First-principles data

| Crystal | Space group | System | Theory | Remark | Highest optical phonon frequency at Γ [cm^-1] | measured |
|---|---|---|---|---|---|---|
| Pd₄Ru₂Sc₃Zr₃ | No. 139 | (110) biaxial strain, ε = -1.6% | r2SCAN | without LO-TO splitting | 271 | - |
| GaAuNi₂ | No. 123 | (001) biaxial strain, ε = -2.4% | PET-OMat-S (machine-learned potential) | without LO-TO splitting | 237 | - |
| AlCs₂H₅ | No. 123 | - | PET-MAD-S 1.6 (machine-learned potential) | without LO-TO splitting | 1461 | - |
| YOBr (yttrium oxybromide) | No. 129 | lattice fixed to that of LaOBr | r2SCAN | without LO-TO splitting | 457 | - |
| Co₂Zr₂Ca | No. 139 | - | r2SCAN | without LO-TO splitting | 264 | - |
| CaMg2Pd3 | P4/mmm | - | HSE06 | without LO-TO splitting | 274 | - |
| beta-bismuth tetratitanate | - | (001) biaxial strain, ε = +1% | r2SCAN | without LO-TO splitting | 893 | - |
| CdIn2Te4 | I4/m | - | LDA | without LO-TO splitting | 192 | CdIn2Te4 (I-42m): highest zone-centre phonon 169 cm⁻¹ (infrared reflectivity) |
| In2Ga2P3Sb | Cmm2 | - | PET-OMAD-S (machine-learned potential) | without LO-TO splitting | 317 | - |
| MgHfAu2 | Fm-3m | - | r2SCAN | without LO-TO splitting | 238 | - |
| hexagonal indium nitride | - | - | PET-MAD-S 1.6 (machine-learned potential) | without LO-TO splitting | 570 | InN (F-43m): highest zone-centre phonon 457 cm⁻¹ (film, Raman scattering) |
| MoTiSi₂C₄ | No. 156 | - | HSE06 | without LO-TO splitting | 794 | - |
| Al₂MgSeSTe₂ | No. 1 | - | PBEsol | without LO-TO splitting | 400 | - |
| ZnZrMg | No. 129 | (001) biaxial strain, ε = +1.2% | r2SCAN | without LO-TO splitting | 243 | - |
| Ga4AlP2As3 | R3m | -3% biaxial strain in the (0001) plane | HSE06 | without LO-TO splitting | 450 | - |
| PdSrP | No. 187 | - | PBEsol | without LO-TO splitting | 310 | - |
| LiPdBa₂ | No. 160 | - | PBEsol | without LO-TO splitting | 345 | - |
| InSc₃Cd₂O₈ | No. 166 | (0001) biaxial strain, ε = -1.2% | r2SCAN | without LO-TO splitting | 639 | - |
| HfNb5 | C2/m | - | r2SCAN | without LO-TO splitting | 185 | - |
| ZnRhSr | No. 74 | - | PET-OMat-S (machine-learned potential) | without LO-TO splitting | 171 | - |
| c-boron arsenide | - | uniaxial strain ε = -3% along [001] | PBEsol | without LO-TO splitting | 702 | unstrained BAs (zinc blende, F-43m): highest zone-centre phonon 698 cm⁻¹ (single crystal, 294 K, Raman spectroscopy) |
| CuHfSi₂ | No. 129 | (001) biaxial strain, ε = -2.4% | PET-OMat-S (machine-learned potential) | without LO-TO splitting | 361 | - |
| H4NF | P-43m | - | PBEsol | without LO-TO splitting | 2998 | H4NF (P63mc): highest zone-centre phonon 2876 cm⁻¹ (powder, Raman spectroscopy) |
| GaPdNb | No. 194 | - | SevenNet-0 (machine-learned potential) | without LO-TO splitting | 200 | - |
| Ti4N5 | I4/m | - | GFN1-xTB (tight binding) | without LO-TO splitting | 461 | - |
| Sn₂Co₂Ba | No. 139 | - | SevenNet-l3i5 (machine-learned potential) | without LO-TO splitting | 184 | - |
| cubic antiperovskite Ca₃GeO | - | - | PBEsol | without LO-TO splitting | 342 | - |
| AlCoSb | No. 216 | - | HSE06 | without LO-TO splitting | 268 | - |
| CuLaN | No. 131 | - | PBEsol | without LO-TO splitting | 676 | - |
| Ir₄YCa | No. 216 | (001) biaxial strain, ε = +2% | PET-OMat-S (machine-learned potential) | without LO-TO splitting | 220 | - |
| Hg5S4Se | R3m | - | r2SCAN | without LO-TO splitting | 278 | - |
| Hf₄S₅Se₃ | No. 6 | - | r²SCAN+rVV10 | without LO-TO splitting | 323 | - |